compound  space group  system  theory  remark  calculated band gap [eV]  expt.
K3TeCl  Pnma  -  hybrid DFT (HSE06)  -  2.80  -
tetragonal scandium zirconium vanadium germanide ScZrV₂Ge₂  P4mm, No. 99  -  DFT (r2SCAN)  -  0.00  -
orthorhombic sodium magnesium chloride Na₂MgCl₄  Pbam, No. 55  -  evGW0  -  8.65  -
cubic MgRbBO₃  P2₁3, No. 198  -  GW (G₀W₀@r2SCAN)  -  7.83  -
cubic RbIO₃  I4̄3m, No. 217  -  hybrid DFT (HSE06)  -  4.01  RbIO3 (R3m): optical gap = 4.0 eV (at an unstated temperature)
tetragonal lithium scandium oxide LiScO₂  I4₁/amd, No. 141  -  DD-r2SCANH  -  6.95  -
trigonal cesium zinc hydride Cs₂ZnH₄  P3̄m1, No. 164  -  hybrid DFT (HSE06)  -  4.22  -
monoclinic Sm₂O₃  -  -  DFT (r2SCAN)  4f levels left out  4.27  Sm2O3 (B-form, C2/m): optical gap = 5.04 eV (film, 298 K, UV absorption edge)
rhombohedral Zn₃SbI₃  R3m, No. 160  -  hybrid DFT (HSE06)  -  2.03  -
trigonal zinc beryllium nitride ZnBe₂N₂  P3̄m1, No. 164  -  hybrid DFT (HSE06)  -  4.67  -
Cu2ZrBr6  C2  -  hybrid DFT (HSE06)  -  2.80  -
cubic TiSr₂GeO₆  Fm3̄m, No. 225  -  DD-r2SCANH with spin-orbit coupling  -  5.08  -
tetragonal sodium lithium hydride NaLi₄H₅  I4/m, No. 87  -  hybrid DFT (HSE06)  -  4.34  -
LaYPd2  Amm2  -  DFT-PBEsol  -  0.00  -
tetragonal magnesium mercury cadmium sulfide MgHg₂CdS₄  P4̄m2, No. 115  start: r²SCAN  GW (G₀W₀@r2SCAN)  -  1.17  -
monoclinic YTlO₂Br₂  P2₁/m, No. 11  -  hybrid DFT (HSE06)  -  2.52  -
orthorhombic vanadium molybdenum oxide V₂MoO₈  Pmn2₁, No. 31  -  r2SCAN+rVV10  -  1.59  -
tetragonal cesium nickel antimonide CsNi₂Sb₂  I4/mmm, No. 139  -  DFT (r2SCAN)  -  0.00  -
DyAsO4  I41/amd  -  hybrid DFT (HSE06)  4f levels left out  6.08  -
tetragonal Na₂BH₄Cl  P4̄m2, No. 115  -  DFT (r2SCAN)  -  6.55  -
tetragonal sodium thallium iodide Na₃TlI₄  I4/mmm, No. 139  -  hybrid DFT (HSE06)  -  2.97  -
CsSmS2  R-3m  -  hybrid DFT (HSE06)  4f levels left out  2.91  -
K3OI  Pm-3m  -  hybrid DFT (HSE06)  -  2.37  -
tetragonal Ta-Mo-Sn compound Ta₇Mo₂Sn  P4/nmm, No. 129  -  r2SCAN+rVV10  -  0.00  -
trigonal titanium rhenium osmium nitride TiRe₄OsN₂  P3̄m1, No. 164  -  DFT (r2SCAN)  -  0.00  -
orthorhombic LuTeI  Pmmn, No. 59  -  hybrid DFT (HSE06)  -  1.99  -
W5B2  Cmmm  no spin  DFT (r2SCAN)  -  0.00  -
TlI  Cmcm  -  r2SCAN+rVV10  -  2.40  band gap = 2.8 eV
AgI  F-43m  -  hybrid DFT (HSE06)  -  2.50  band gap = 2.8 eV (zincblende)
2H-CuGaO2  P63/mmc  -  r2SCAN+rVV10  -  1.34  CuGaO2 (phase not stated): optical gap = 3.6 eV (direct absorption edge, at F and L points)
Na4Mg3Sb2O10  P1  -  DFT (r2SCAN)  -  3.75  -
orthorhombic Ag₂Tl₂SiS₄  Ibam, No. 72  -  hybrid DFT (HSE06)  -  2.30  -